DFT results

Formula & Space group & System & Functional & Remark & Result & lab value \\
\hline
CaMgY4O8 & Amm2, #38 & - & r²SCANh+SOC & doubtful: it includes the strain energy of another functional's geometry & E_mix (ref. CaY2O4 and MgY2O4, both Cmcm) 3.397 meV per atom & - \\
Hf4NbMoC6 & C2/m, #12 & - & optB88-vdW & - & electronic DOS in a window of about ±0.4 eV centered on the Fermi energy 0.263 states/eV per atom & - \\
KSrRhF6 & P312, #149 & - & DFT (PBEsol) & - & softest optical mode frequency at q = 0 (negative if unstable) -44.61 cm^-1; ⟨ε∞⟩ 2.417; direction-averaged n(0) 1.555; ne − no -0.015 & - \\
CuAg7P4 & P-43m, #215 & - & PET-MAD-S 1.6 (machine-learned potential) & - & compression modulus 84 GPa & - \\
ZnTe & F-43m & +0.75% biaxial strain in the (111) plane & PET-OMAD-S (machine-learned potential) & - & Tr(κL)/3 at 300 K 21.89 W/m-K; phonon thermal conductivity κph in the plane normal to c at 300 K 20.99 W/m-K; c-axis component of the lattice thermal conductivity tensor at 300 K 23.69 W/m-K; Tr(κL)/3 at 300 K with zero isotopic mass variance 22.76 W/m-K & unstrained ZnTe (F-43m): thermal conductivity 18 W/(m K) (300 K), thermal conductivity 0.18 W/(cm K) (300 K, lattice part) \\
Ge3O4 & P21/c, #14 & - & optB88-vdW & - & softest optical mode frequency at q = 0 (negative if unstable) 100.3 cm^-1 & - \\
ordered Hf0.5Zr0.5Zn & P4/mmm, #123 & - & hybrid DFT (HSE06) & without LO-TO splitting & highest phonon wavenumber at q = 0 (without LO–TO splitting) 189 cm^-1 & - \\
BaN2 & C2/c, #15 & - & HSEsol & - & softest optical mode frequency at q = 0 (negative if unstable) 87.88 cm^-1 & - \\
Nb2W5 & R-3m, #166 & +0.5% biaxial strain parallel to (0001) & DFT (PBEsol) & - & volume per atom 16 A^3/atom & - \\
Ir3InAl2 & P4/mmm, #123 & - & DFT (r2SCAN) & - & E_f -0.7 eV atom⁻¹ & - \\
ZnCdSn3O8 & Cm, #8 & - & r²SCAN+D3(BJ) & - & volume per atom 13 A^3/atom & - \\
Al4PAs2Sb & P-4m2, #115 & - & DFT (PBEsol) & - & volume per atom 24 A^3/atom & - \\
Mg4Nb2Pd3Au3 & I4/mmm, #139 & - & DFT (LDA) & doubtful: it includes the strain energy of another functional's geometry & E_mix (ref. Mg2NbPd3 and Mg2NbAu3, both P4/mmm) 2.570 meV per atom & - \\
Al6PAs2Sb3 & P3m1, #156 & - & DFT (PBEsol) & - & compression modulus 62 GPa & - \\
ordered In1.5Ga0.5O3 & R3, #146 & - & hybrid DFT (HSE06) & - & E_f -1.7 eV atom⁻¹ & - \\
CaRhSi & P4/nmm, #129 & - & GAM & - & electronic DOS in a window of about ±0.2 eV centered on the Fermi energy 0.526 states/eV per atom & - \\
Ba2VO4 & I4/mmm, #139 & - & optB86b-vdW & - & volume per atom 15 A^3/atom & - \\
HfAg2 & P4/nmm, #129 & - & DFT (PBEsol) & - & E_f -0.1 eV atom⁻¹ & - \\
Hg4STeSe2 & Cm & - & SG4 & - & E_f -0.1 eV atom⁻¹ & - \\
Ti2NiAu & P4mm, #99 & - & DFT (PBEsol) & - & compression modulus 162 GPa & - \\
SrB2PtO6 & R-3, #148 & at 6 GPa & PET-MAD-S 1.6 (machine-learned potential) & - & volume per atom 11 A^3/atom & - \\
Ir3Si2 & P-3m1, #164 & - & PET-OMAD-S (machine-learned potential) & - & Hill shear modulus 95.96 GPa; Hill Young's modulus EH 254.3 GPa; elastic constant C11 393.7 GPa; elastic constant C12 184.3 GPa; elastic constant C13 192.4 GPa; elastic constant C33 284.4 GPa & - \\
PbSe & I4/mmm, #139 & - & evGW@r²SCAN & - & calculated bandgap energy 0.7 eV & PbSe (halite, Fm-3m): band gap 0.26 eV (298 K) \\
ordered In0.8Ga0.2Sb & I-4, #82 & - & DFT (PBEsol) & - & Hill shear modulus 22.21 GPa; Hill Young's modulus EH 57.09 GPa; elastic constant C11 69.24 GPa; elastic constant C12 29.21 GPa; elastic constant C13 34.33 GPa; elastic constant C33 64.57 GPa & - \\
PbV2O6 & P-31m, #162 & - & DFT (PBEsol) & - & E_f -2.1 eV atom⁻¹ & PbV2O6 (Pnma): formation enthalpy -1842 kJ/mol (room-temperature solution calorimetry) \\
NbRuIrCo & Pmmm, #47 & at 4.5 GPa & DFT (PBEsol) & - & softest optical mode frequency at q = 0 (negative if unstable) 150.6 cm^-1 & - \\
LuAgO & P4/nmm & - & WC & - & softest optical mode frequency at q = 0 (negative if unstable) 46.82 cm^-1 & - \\
MgHgZn3Se5 & R3m, #160 & - & DFT (r2SCAN) & - & electron band mass 0.11 m_0 & - \\
Ba2TiPbO6 & Amm2, #38 & - & DFT (PBEsol) & - & Debye temperature from elastic wave velocities 410.8 K & - \\
TaV2MoO6 & R3 & at 5 GPa & DFT (r2SCAN) & doubtful & maximum site-projected spin moment 2.054 μB & - \\
La3YLu2Se3S3 & Cm, #8 & - & DFT (PBEsol) & - & volume per atom 23 A^3/atom & - \\
W7Ge & Pm-3, #200 & - & DFT (r2SCAN) & - & ρ(300 K) 29 μΩ·cm & - \\